HSEsol predicts that Na2PdC2 (P-3m1) has a theoretical least direct gap of 1.68 eV, a density of 3.30 g/cm³ and an energy above competing phases of 83 meV/atom. As measured, Na2PdC2 (P-3m1) has a smallest direct gap of 2.09 eV (powder, diffuse reflectance).

DFT-HSE06 predicts that PbLu2Se4 (I-4m2) has a theoretical least direct gap of 2.11 eV.